Computed values

r²SCAN run on ScTi₂O₅ (C2/c) finished: bandwidth of hyperbolic dispersion = 0.00 eV, chroma C* = 5, CIE 1976 lightness (L*) = 42, a* value = -5, CIE 1976 colour parameter b* = -2, solar absorptance of a flat surface = 80 %
r2SCAN+rVV10 run on Mg₃P₂ (Ia-3) finished: bulk modulus K = 63 GPa
r2SCAN, with independent particles run on TaWSe₄ (P-6m2), gap: HSE06, wavelength: 450, period: 100, width: 30, height: 150 finished: refractive index n of the film at 450 nm = 3.97, film extinction coefficient at 450 nm = 1.35
HSE06 run on ZrCuSiAs-type LaZnAsO (P4/nmm) finished: calculated energy band gap = 1.35 eV; vs observed: band gap 1.5 eV (tetragonal ZrCuSiAs-type, quoted from earlier work)
r²SCAN run on LaPd₅ (P6/mmm) finished: G-modulus = 46 GPa, Young's modulus of elasticity = 125 GPa
HSE06, on the structure from r2SCAN+rVV10, of the electrons alone, at long wavelengths run on BaB2Se6 (Cmce) finished: birefringence at the HSE06 level = 0.168, HSE06 refractive index = 2.372
r2SCAN+U+rVV10 with independent particles and r2SCAN+U+rVV10's gap, at long wavelengths run on RbMo₃Br₇ (Cc) finished: long-wavelength birefringence in the independent-particle approximation = 0.033, n(0) (IPA) = 2.37
r2SCAN+rVV10 run on sulphotsumoite (Bi₃Te₂S) finished: free-carrier plasma frequency along the direction where it is highest = 0.39 eV
HSE06 run on NbO(AsO₄) (P4/n) finished: calculated direct gap E_g^dir = 5.07 eV
r2SCAN+rVV10, from the optical spectrum run on ZrCu8In3 (R3m) finished: free-carrier plasma energy = 3.42 eV
r²SCAN run on HoPt₄ (Cmmm) finished: calculated density = 18.84 g cm⁻³, E_compound − E_competing phases = 10 meV atom⁻¹, electronic DOS g(E_F) = 0.65 per eV per atom
r²SCAN run on ScAl(BO3)2 (R-3) finished: r2SCAN phonon thermal conductivity in the a direction at 300 K from Boltzmann transport theory = 22.80 W/mK, lattice thermal cond. κ_latt ∥ b (T = 300 K, r2SCAN, Boltzmann eq.) = 22.80 W/mK, κ_L,c(300 K) from DFT (r2SCAN) + phonon BTE = 19.77 W/mK, Λ at κ_cum/κ_L = 0.5 (r2SCAN phonon BTE, 300 K) = 44.8 nm, lattice contribution to the thermal conductivity at 300 K (directional average, single isotope per element, r2SCAN + BTE) = 21.98 W/mK, four-phonon contribution to the total scattering rate of heat-carrying phonons at 300 K (BTE, r2SCAN) = 3.1 %